{"formula": "Mn6FeIr3", "sg": "Cmmm", "xc": "r²SCAN", "remark": "the magnetic order is undecided", "magnetization M [Bohr magnetons per atom]": 0.00}
{"formula": "lithium tetrathioantimonate (Li₃SbS₄)", "sg": "I4̄2m", "xc": "r²SCANh", "magnetization M [Bohr magnetons per atom]": 0.00}
{"formula": "Ba3 Bi2 O12 Pb2", "sg": "P4/mmm", "xc": "r²SCAN", "magnetization M [Bohr magnetons per atom]": 0.00}
{"formula": "cotunnite-type europous chloride", "xc": "r²SCAN+rVV10", "magnetization M [Bohr magnetons per atom]": 2.33}
{"formula": "Au1 Cl4 Pd1 Rb1", "sg": "P4/mmm", "xc": "r²SCAN", "magnetization M [Bohr magnetons per atom]": 0.00}
{"formula": "bismuthyl fluoride (BiOF)", "sg": "Pbcm", "xc": "r²SCAN", "magnetization M [Bohr magnetons per atom]": 0.00}
{"formula": "AuSiP", "sg": "R3m", "xc": "r²SCAN+rVV10", "magnetization M [Bohr magnetons per atom]": 0.00}
{"formula": "Eu(OH)Cl", "sg": "P63mc", "xc": "r²SCAN+rVV10", "magnetization M [Bohr magnetons per atom]": 1.75}
{"formula": "TlInSe2", "sg": "I4/mcm", "xc": "HSE06+D3", "magnetization M [Bohr magnetons per atom]": 0.00}
{"formula": "Ba2 Ni1 O6 Os1", "sg": "P6₃mc", "xc": "r²SCAN", "magnetization M [Bohr magnetons per atom]": 0.40, "expt.": "Ba2 Ni1 O6 Os1 (P-3m1): saturation moment per atom 0.071 μB (powder, 5 K, SQUID isothermal magnetization)"}
{"formula": "Li2 Ni3 O6 Ti1", "sg": "Fmmm", "xc": "r²SCAN+U", "magnetization M [Bohr magnetons per atom]": 0.00}
{"formula": "C1 Co5 Fe3", "sg": "R3m", "xc": "r²SCAN", "magnetization M [Bohr magnetons per atom]": 1.79}
{"formula": "Bi2 Fe1 Zr6", "sg": "P6̄2m", "xc": "r²SCAN", "magnetization M [Bohr magnetons per atom]": 0.00}
{"formula": "Eu1 N5 Ta4", "sg": "P6₃/mmc", "xc": "r²SCAN", "magnetization M [Bohr magnetons per atom]": 0.00}
{"formula": "Bi2Ge2Te5", "sg": "P3m1", "xc": "r²SCAN", "magnetization M [Bohr magnetons per atom]": 0.00}
{"formula": "Cs2TlBiAs2", "sg": "Cmcm", "xc": "r²SCAN+rVV10", "magnetization M [Bohr magnetons per atom]": 0.00}
{"formula": "Al1 Ni2 Tb2", "sg": "Immm", "xc": "r²SCAN", "remark": "4f moments left out", "magnetization M [Bohr magnetons per atom]": 0.00}
{"formula": "In7IrSiO8", "sg": "F-43m", "xc": "GGA-PBE", "magnetization M [Bohr magnetons per atom]": 0.00}
{"formula": "MnWBr5", "sg": "C2221", "xc": "r²SCAN+U+rVV10", "magnetization M [Bohr magnetons per atom]": 1.14}
{"formula": "beryllium tungstate (BeWO₄)", "sg": "P1̄", "xc": "HSE06", "magnetization M [Bohr magnetons per atom]": 0.00}
{"formula": "Ni1 O3 Rh1", "sg": "R3c", "xc": "r²SCAN", "magnetization M [Bohr magnetons per atom]": 0.20}
{"formula": "Au1 Mg3", "sg": "P6₃/mmc", "xc": "r²SCAN", "magnetization M [Bohr magnetons per atom]": 0.00}
{"formula": "Cr2 In1 Mn3 O9", "sg": "P6₃cm", "xc": "r²SCAN", "magnetization M [Bohr magnetons per atom]": 0.67}
{"formula": "As1 Fe1 Mn2 Pd5", "sg": "I4̄m2", "xc": "r²SCAN", "magnetization M [Bohr magnetons per atom]": 0.00}